crystal; symmetry; case; method; remark; bulk elastic modulus [GPa]; experimental value
Ba2RuCoO6; Fm-3m; -; PBEsol; -; 158; -
Co7Al; Fm-3m; -; PBEsol; -; 221; -
1T-ZrS2; P-3m1; -; rev-vdW-DF2; -; 37; bulk modulus = 32.7 GPa (powder, synchrotron XRD without pressure medium)
LaAl2Si2; P-3m1; -; r2SCAN; -; 78; -
CsScSSe; R3m; -; r2SCAN; -; 46; -
RuMo2Si2; C2/m; -; PET-OMat-S (machine-learned potential); -; 218; -
WNbSi3C5; P3m1; -; PET-OMat-S (machine-learned potential); -; 195; -
Al3BAs3Sb; Amm2; -; MACE-MPA-0 (machine-learned potential); -; 77; -
NiCu6In; P-6m2; -; PET-OMat-S (machine-learned potential); -; 136; -
Zr5Se4; I4/m; -; SevenNet-l3i5 (machine-learned potential); -; 69; -
Pd6SbTe2; I4mm; -; PET-OMat-S (machine-learned potential); -; 90; -
RbIF; I4/mmm; -; r2SCAN; -; 21; -
CrTi2NbN4; C2/m; -; MACE-MPA-0 (machine-learned potential); -; 231; -
YHfPt6; P4/mmm; -; PBEsol; -; 223; -
YAgCd; C2/m; -; r2SCAN; doubtful: it relaxed to a cell whose proportions differ from the given one's by over 8%; 68; -
LaPtSbO6; P312; -; SevenNet-l3i5 (machine-learned potential); -; 135; -
benitoite-type BaSi4O9; -; -; SevenNet-l3i5 (machine-learned potential); -; 137; -
Cu3Mg; Pm-3m; same cell size and shape as Cu3Ag; LDA; -; 127; -
ScBi2O4Cl; P4/mmm; -; SevenNet-l3i5 (machine-learned potential); -; 75; -
TiTa2W6; P-31m; -; SevenNet-0 (machine-learned potential); -; 272; -
Au4Ag2Bi3; C2/m; same cell size and shape as Au4Ag2In3; PET-OMAD-S (machine-learned potential); -; 145; -
LiAgIn2Se4; I-4; -; PBEsol; -; 41; -
CuAg3; Pm-3m; -; PET-OMat-S (machine-learned potential); -; 95; -
PbMgSn2S4; Cmmm; same cell size and shape as PbMgSn2Se4; r2SCAN; -; 38; -
GaNbF8; Cmmm; -; PET-MAD-S 1.6+D3(BJ) (machine-learned potential); -; 41; -
VCoGe; I4mm; -; r2SCAN; -; 205; -
Sr2ZrAu3Sb4; P-4m2; same cell size and shape as Sr2ZrPd3Sb4; r2SCAN; -; 96; -
CrPd2Cu; Fmmm; -; MACE-MPA-0 (machine-learned potential); -; 140; -
Sb2B2P3As; P3m1; -; HSE06; -; 60; -
MgPd5Zn2; I4/mmm; -; PBEsol; -; 157; -
MnFe4Pt3Pd4; Pmmm; same cell size and shape as MnFe4Pt3Ni4; PBEsol; -; 340; -
Zr2Ti2Hg; Cmmm; -; PBEsol; -; 108; -